At the HSE level, strontium metaniobate [P-3] shows a theoretical least direct gap of 5.57 eV, a density of 4.73 g/cm³ and an energy above competing phases of 7 meV/atom. Measurements on SrNb2O6 (P21/c) find a band gap of 4.18 eV (powder, UV-vis diffuse reflectance absorption edge). Measurements on SrNb2O6 (monoclinic, P21/c) find a density of 5.11 g/cm³ (298 K).
According to RPBE, the (011) surface of CaAg2 [Imma] (remark: relaxed again to a volume 8% larger than its try's) has an adsorption energy of O by RPBE of -0.79 eV.
According to r2SCAN+rVV10, barium digermanide [Pnma] has a density of 5.22 g/cm³, an energy above competing phases of -48 meV/atom and a cohesive energy of 4.09 eV/atom. When BaGe2 (Pnma) is measured, the density is 5.14 g/cm³ (orthorhombic BaSi2 type).
According to r2SCAN, averaged at 300 K, β-zirconium nitride iodide has a mean hole mass of 0.82 mₑ.
At the a calculation of effective masses (r2SCAN on HSE06's structure, without spin-orbit coupling) level, AlTlCs2H6 [Fm-3m] shows a hole mass in the lightest direction of 0.40 mₑ, a hole mass in the heaviest direction of 0.40 mₑ, a holes' distance to the next band at their edge of 1.08 eV, an electrons' least distance to the next band, among the states near their edge of 1.98 eV, a holes' least distance to the next band, among the states near their edge of 0.99 eV and a distance from the electrons' edge to the other spin's of 0.00 eV.
At the PBEsol, from the optical spectrum level, L21 InPd2Y (wavelength: 633, thickness: 10) shows a plasma energy of the free electrons of 5.78 eV.
According to GGA-PBE, PtVMg [F-43m] has a formation energy of -0.17 eV/atom.
According to GGA-PBEsol, Al3Ni2Ca [P6/mmm] has a theoretical band gap of 0.00 eV.
At the r²SCAN level, Li2Th3Si3H [P-62m] shows a volume of 20.9 Å³/atom.
According to r²SCAN, Ga2Cu3Lu [Cmmm] has a net magnetic moment of 0.00 μB/atom.
At the HSE level, Bi2TeCl [R-3m] shows a theoretical least direct gap of 0.12 eV.
According to r²SCAN, AlAg2Ti2 [I4/mmm] has a net magnetic moment of 0.00 μB/atom.
According to r²SCAN, MgCdIn [I41/amd] has a net magnetic moment of 0.00 μB/atom.
At the r2SCAN+rVV10 level, BeLiN [P4/nmm] shows a density of 2.36 g/cm³ and a cohesive energy of 4.46 eV/atom.
According to r2SCAN+rVV10, BeNa2Se2 [Ibam] has a formation energy of -1.15 eV/atom.
According to r2SCAN+rVV10, Sc2BC2 [I4/mmm] has a volume of 11.8 Å³/atom.